Simulation summary

## LiSmS2 (space group Fd-3m)
MACE-MPA-0 (machine-learned potential) results
volume: 22 Å³/atom

## FeGe2Mn (space group #65)
DFT (PBEsol) results
volume: 12 Å³/atom

## B2Al4Sb3As3 (space group P3m1)
DFT (PBEsol) results
volume: 22 Å³/atom

## Ag5Al6 (space group Immm), at 3 GPa
PET-OMat-S (machine-learned potential) results
remark: doubtful: it relaxed to a cell whose proportions differ from the given one's by over 8%
volume: 17 Å³/atom

## LaO2TeY (space group #107), -2.4% biaxial strain in the (001) plane
HSE06 hybrid DFT results
volume: 20 Å³/atom

## Zr4Ni4LiAg (space group P4/mnc)
PET-OMat-S (machine-learned potential) results
volume: 17 Å³/atom

## ordered Sc4GeNSe1.5S0.5 (space group #12)
PET-OMAD-S (machine-learned potential) results
volume: 17 Å³/atom

## C4H5N3O2 (space group P1), +1.5% uniaxial strain along [100]
r2SCAN+D3(BJ) results
volume: 9 Å³/atom
experimental value: unstrained C4H5N3O2 (P1): volume 9.69 Å³/atom (105 K, diffraction)

## CoMoNi2Si4W (space group #5), C2 order with 100% unlike pairs
DFT (PBEsol) results
volume: 14 Å³/atom

## InNZr2 (space group #194), +1% uniaxial strain along [0001]
HISS results
volume: 17 Å³/atom

## GaPd2SbTi2 (space group #40)
PET-OMat-S (machine-learned potential) results
volume: 19 Å³/atom

## Mo5Ta3 (space group #155)
EAM (force field) results
volume: 17 Å³/atom

## Sb5ScY4 (space group #87)
DFT (PBEsol) results
volume: 28 Å³/atom

## BC5Cl2MnO5 (space group #43)
optB88-vdW results
volume: 15 Å³/atom
experimental value: volume 17.30 Å³/atom (173 K, diffraction)

## cubic perovskite CdCl3Cs
r2SCAN meta-GGA results
volume: 29 Å³/atom
experimental value: volume 28.12 Å³/atom (diffraction)

## ordered Ta3Te1.5S0.5 (space group #38), at 4 GPa
rev-vdW-DF2 results
volume: 20 Å³/atom

## AgAlBaF6 (space group #149), at 1.5 GPa
PET-MAD-S 1.6 (machine-learned potential) results
volume: 16 Å³/atom

## Hf8Pt (space group #139)
r2SCAN+D3(BJ)-ATM results
volume: 21 Å³/atom

## Nb3PtTa2 (space group #65)
r2SCAN meta-GGA results
volume: 17 Å³/atom

## Mg3HfTi2Ni6 (space group Cmmm)
MACE-MPA-0 (machine-learned potential) results
volume: 15 Å³/atom

## Pt5CuP (space group P4/mmm), +1.2% uniaxial strain along [100]
DFT-LDA results
volume: 14 Å³/atom

## Cr7V (space group #139), at 6 GPa
HISS results
volume: 11 Å³/atom

## Co3Fe2Ni4 (space group #12)
SevenNet-0 (machine-learned potential) results
volume: 11 Å³/atom

## delta-NW (space group #187), +1.5% uniaxial strain along [0001]
PET-OMAD-S (machine-learned potential) results
volume: 10 Å³/atom
experimental value: unstrained NW (P-6m2): volume 10.23 Å³/atom (diffraction)

## Al4Ge2NiY2 (space group #139), -2.4% biaxial strain in the (110) plane
r2SCAN meta-GGA results
volume: 18 Å³/atom

## Ag3Au8 (space group #12), +1.5% biaxial strain in the (001) plane
PET-MAD-S 1.6 (machine-learned potential) results
volume: 18 Å³/atom

## Al4Cu2Rh (space group #65)
DFT-LDA results
volume: 14 Å³/atom

## O5Ta2 (space group #139)
PET-OMat-S (machine-learned potential) results
volume: 15 Å³/atom
experimental value: O5Ta2 (Pmmm): volume 12.73 Å³/atom (diffraction)

## PdV4 (space group #69), at 12 GPa
AM05 results
volume: 13 Å³/atom

## Fr2NiH4 (space group I4/mmm)
r2SCAN+rVV10 results
volume: 23 Å³/atom

## O4TiV (space group #26), -0.75% biaxial strain in the (001) plane
SevenNet-0 (machine-learned potential) results
volume: 17 Å³/atom

## Cd2GeO4 (space group #122)
DFT (PBEsol) results
volume: 14 Å³/atom
experimental value: Cd2GeO4 (Pnma): volume 13.54 Å³/atom (diffraction)